trigonal In3Pt2 [P-3m1], In-site Hg (11-fold site), 1-in-18 replacement | r2SCAN+SOC | density of states within about 0.4 eV of the Fermi level 0.232 states/eV per atom
tetragonal HfScMg [P4/nmm] | GGA-PBEsol | bulk modulus 63 GPa
orthorhombic MoY3C3 [Cmcm], neutral C vacancy (site 2 of 2), 28 atoms per supercell | DFT-LDA | density of states within about 0.4 eV of the Fermi level 0.560 states/eV per atom
cubic ordered RuGe0.5Si0.5(110) surface [Fm-3m], film thickness 8.4 Å | TM (remark: doubtful: it includes the strain energy of another functional's geometry) | surface energy 1.93 J/m2
V2TiMoS8 [Pmm2], P substituting for S (next to 2 Mo and 1 V), 6.25% P | rVV10 | density of states within about 0.4 eV of the Fermi level 0.559 states/eV per atom | largest spin moment on one atom 0.802 μB
orthorhombic NbTiO4 [Pmma] | GGA-PBEsol (remark: doubtful) | shear modulus (Hill average) 23.33 GPa | Young's modulus (Hill average) 65.75 GPa | Poisson's ratio (Hill average) 0.409 | longitudinal speed of sound in a polycrystal 6.941 km/s | transverse speed of sound in a polycrystal 2.718 km/s | elastic Debye temperature 350.3 K
orthorhombic GaLaO3 [Pnma] | RS-DDH | theoretical widest gap near the Fermi level 5.865 eV | theoretical gap between filled and empty levels 5.865 eV; vs lab value: band gap 4.4 eV
tetragonal NbTi [P4/mmm] | vdW-DF-cx (remark: doubtful: it includes the strain energy of another functional's geometry) | formation energy 0.07 eV/atom